Simulation summary

crystal  symmetry  case  method  volume [Å³ per atom]  experimental value
HgTe  P42/mnm  -  LDA  35.5  HgTe (F-43m): volume = 34.01 Å³/atom (diffraction)
Be4IrAl  F-43m, cubic  -  PBEsol  9.4  -
wurtzite boron phosphide  -  -  LDA  11.3  BP (F-43m): volume = 11.68 Å³/atom (diffraction)
Hf2AlN MAX phase  -  -  PBEsol  15.4  -
MgCd2S2Se  P1, triclinic  -  HSE06  20.3  -
WPtCd  P4/nmm, tetragonal  (001) in-plane biaxial strain of +3%  SG4  17.1  -
Mg2Si2AsP3  C2, monoclinic  -  PBEsol  21.3  -
CdHgZn2Te4  P3m1, trigonal  -  PET-OMAD-S+D3(BJ) (machine-learned potential)  30.0  -
Fe2Si  P-3m1  +1% biaxial strain in the (0001) plane  LDA  10.3  -
NbTiSSe3  P3m1, trigonal  -  r²SCAN+D3(BJ)  21.4  -
Co4HfNbSi4  Cmmm, orthorhombic  -  r²SCAN-L  12.9  -
W5Mo3  P-4m2, tetragonal  -  r²SCAN+SOC  16.1  -
Zn3S2Te  P63mc, hexagonal  -  PBEsol+D3(BJ)  21.9  -
LaCo  R-3m, rhombohedral  -  HSEsol  24.0  -
Cd6S4SeTe  P3m1, trigonal  -  PBEsol  26.7  -
wurtzite zinc telluride  -  +1.5% uniaxial deformation along [11-20]  Stillinger-Weber (force field)  28.5  unstrained ZnTe (P63mc): volume = 27.59 Å³/atom (diffraction)
BiMoN3  Cmcm, orthorhombic  -  LDA  13.8  -
CsRbTe2  Pmc21  -  PBEsol  40.5  -
CdZn2Se3  Imm2, orthorhombic  external pressure of 2 GPa  PET-OMAD-S (machine-learned potential)  23.4  -
Pd3Cu  Pm-3m  -  MACE-MPA-0 (machine-learned potential)  14.6  -
Be2PN3  Cmc21, orthorhombic  -  rMS-RPBEl  8.0  -
zirconium germanate  Cmmm, orthorhombic  (010) in-plane biaxial strain of -1.5%  TPSS  11.1  unstrained ZrGeO4 (I41/a): volume = 10.41 Å³/atom (diffraction)
bismuth dioxide  C2/c, monoclinic  -0.8% uniaxial deformation along [100]  PBEsol  14.1  unstrained BiO2 (C2/c): volume = 13.98 Å³/atom (diffraction)
TiCoNiAl  Pmmm, orthorhombic  -  r²SCAN  12.3  -
RhNiAl2  Fm-3m  -  r²SCAN  12.6  -
Sc3HfZr2Ir6  C2/m, monoclinic  -  r²SCAN  17.1  -
Sr2STe  R-3m, rhombohedral  -  HSE06  32.3  -
lithium tetrachlorozincate  P-42m, tetragonal  -  vdW-DF-cx  23.2  Li2ZnCl4 (Fd-3m): volume = 19.77 Å³/atom (diffraction)
AlB2-type tantalum diboride  -  -  PBEsol  9.1  volume = 8.93 Å³/atom (diffraction)
TaRh2B4  Immm, orthorhombic  +1.5% uniaxial deformation along [001]  HSE06  9.4  -
In2SnPb  I-4m2, tetragonal  +1% uniaxial deformation along [010]  LDA  26.3  -
SrCa3O4  Pm-3m  +2% biaxial strain in the (001) plane  r²SCAN+D3(BJ)-ATM  15.0  -